SrIBr in P4/nmm was studied in WC, where its computed minimum direct energy gap equals 3.215 eV. In experiments on SrIBr (Pnma), the optical gap is 5.7 eV (78 K).
PtNiSi2 in P4mm (+3% uniaxial strain along [100], other dimensions held) was studied in r2SCAN, where its average nearest-neighbor distance ⟨dNN⟩ equals 2.355 angstrom, its minimum distance from Ni to its nearest neighbors equals 2.309 angstrom and its distance from nickel to the furthest atom in its first coordination sphere equals 2.864 angstrom.
Gd2Au7AlP3 in I-4m2 was studied in PBE+U, where its maximum site-projected spin moment equals 6.920 μB.
BeSe in P42/mnm was studied in PBE (remark: without LO-TO splitting), where its top zone-centre optical mode equals 555 cm^-1. Experiment gives BeSe (F-43m) a highest zone-centre phonon of 501 cm⁻¹ (film, Raman scattering).